formula	space group	case	functional	remark	highest-frequency Γ mode without LO–TO splitting [cm-1]	experiment
ScVO4	P2/c	-0.8% uniaxial strain along [010]	DFT-r2SCAN	without LO-TO splitting	866	unstrained ScVO4 (I41/a): highest zone-centre phonon 826.1 cm⁻¹ (powder, Raman)
CuYIn	P6_3/mmc	-	DFT (LDA)	without LO-TO splitting	203	-
MgPb3SnTe5	R3m	-	DFT-r2SCAN	without LO-TO splitting	199	-
Ba2Rh	P-3m1	-	PET-OMAD-S (machine-learned potential)	without LO-TO splitting	96	-